First-principles data

According to DFT-r2SCAN, KMgNiO<sub>6</sub>I (P312, no. 149) ((0001) in-plane biaxial strain of +1.2%) has a volume of 15.4 Å³/atom.
According to DFT-r2SCAN, orthorhombic platinum monosilicide has a volume of 15.1 Å³/atom. In experiments on PtSi (Pnma), the volume is 14.79 Å³/atom (diffraction).
According to SevenNet-0 (machine-learned potential), Sr<sub>2</sub>InPO<sub>6</sub> (Fm-3m, no. 225) has a volume of 11.9 Å³/atom.
According to DFT-r2SCAN, glaserite-type K3NaSe2O8 (P-3m1) has a volume of 15.8 Å³/atom. When it is measured, the volume is 16.29 Å³/atom (diffraction).
According to MACE-MPA-0 (machine-learned potential), GaYBN<sub>3</sub> (P3m1, no. 156) has a volume of 11.8 Å³/atom.
At the DFT (LDA) level, wurtzite zinc monoxide (+2% [1-100] uniaxial strain) shows a volume of 11.4 Å³/atom. In experiments on unstrained ZnO (P63mc), the volume is 11.90 Å³/atom (293 K, diffraction).
At the MACE-MPA-0 (machine-learned potential) level, Pt<sub>7</sub>NiGe<sub>3</sub>Si<sub>5</sub> (Pm, no. 6) shows a volume of 15.5 Å³/atom.
At the GFN1-xTB (tight binding) level, TaW<sub>2</sub>MoS<sub>8</sub> (Pmm2, no. 25) shows a volume of 17.0 Å³/atom.
At the MACE-MPA-0 (machine-learned potential) level, Zr<sub>3</sub>Ti<sub>3</sub>WN<sub>7</sub> (Cm, no. 8) shows a volume of 10.9 Å³/atom.
At the DFT-PBE level, zinc-blende cadmium(II) telluride (F-43m, no. 216) (-1.5% [111] uniaxial strain) shows a volume of 36.0 Å³/atom. Measurements on unstrained CdTe (F-43m) find a volume of 34.01 Å³/atom (diffraction).
At the DFT (LDA) level, K<sub>2</sub>PtF<sub>4</sub> (Fmmm, no. 69) (remark: doubtful: it relaxed to a cell whose proportions differ from the given one's by over 8%) shows a volume of 16.7 Å³/atom.
According to DFT-PBEsol, CdSbS<sub>2</sub>Br (C2/m, no. 12) (+1.5% [100] uniaxial strain) has a volume of 24.0 Å³/atom. When unstrained CdSbS2Br (C2/m) is measured, the volume is 24.56 Å³/atom (293 K, diffraction).
According to DFT (LDA), TiNiGe<sub>2</sub> (Pmn2<sub>1</sub>, no. 31) has a volume of 13.9 Å³/atom.
At the DFT-PBE level, ordered CdSe<sub>0.5</sub>S<sub>0.5</sub> (F-43m, no. 216) shows a volume of 27.9 Å³/atom.
According to DFT-r2SCAN, CaZn<sub>3</sub>O<sub>4</sub> (Amm2, no. 38) ((010) in-plane biaxial strain of -1%) has a volume of 13.6 Å³/atom.
According to PET-MAD-S 1.6 (machine-learned potential), NbAlB<sub>4</sub> (Pmmm, no. 47) has a volume of 8.9 Å³/atom.
At the DFT-PBE level, Hf3ZrO8 (Amm2) shows a volume of 11.4 Å³/atom.
According to MACE-MPA-0 (machine-learned potential), Sr<sub>2</sub>NbPbO<sub>6</sub> (P4/mmm, no. 123) has a volume of 15.4 Å³/atom.
At the DFT-PBEsol level, MgLaAlO<sub>4</sub> (I4mm, no. 107) shows a volume of 11.8 Å³/atom.
At the DFT-PBEsol level, MoSi2C3 (P3m1) shows a volume of 11.1 Å³/atom.
According to MACE-MPA-0 (machine-learned potential), Al<sub>2</sub>YLuO<sub>6</sub> (Pm, no. 6) has a volume of 11.7 Å³/atom.
At the DFT-r2SCAN level, defect chalcopyrite zinc indium selenide shows a volume of 27.5 Å³/atom. When it is measured, the volume is 26.60 Å³/atom (diffraction).
At the PBE+D4 level, ordered AlP<sub>0.5</sub>As<sub>0.5</sub> (R3m, no. 160) (-0.5% [1-100] uniaxial strain) shows a volume of 21.5 Å³/atom.
At the DFT (LDA) level, B<sub>2</sub>NP (P3m1, no. 156) ((11-20) in-plane biaxial strain of +2%) shows a volume of 8.8 Å³/atom.
At the MACE-MPA-0 (machine-learned potential) level, ordered Ga<sub>0.2</sub>Al<sub>0.8</sub>P (Cm, no. 8) shows a volume of 20.7 Å³/atom.
At the rVV10 level, BiSbSe3 (R3m) shows a volume of 29.2 Å³/atom.
At the DFT-r2SCAN level, GaBP<sub>2</sub> (R3m, no. 160) ((0001) in-plane biaxial strain of -1.5%) shows a volume of 15.4 Å³/atom.
According to SevenNet-l3i5 (machine-learned potential), ZnSn2PbO4 (I4mm) has a volume of 18.6 Å³/atom.
At the SevenNet-l3i5 (machine-learned potential) level, TiVSi<sub>4</sub> (Amm2, no. 38) ((010) in-plane biaxial strain of -2.4%) shows a volume of 13.6 Å³/atom.
According to PET-OMat-S (machine-learned potential), InGa<sub>4</sub>P<sub>2</sub>Sb<sub>3</sub> (R3m, no. 160) has a volume of 27.4 Å³/atom.
According to DFT-r2SCAN, GaAl3N4 (P3m1) (+0.8% uniaxial strain along [0001]) has a volume of 10.7 Å³/atom.
At the SevenNet-l3i5 (machine-learned potential) level, sodium yttrium sulfide (R-3m, no. 166) shows a volume of 23.0 Å³/atom. Measurements on it find a volume of 22.49 Å³/atom (302 K, diffraction).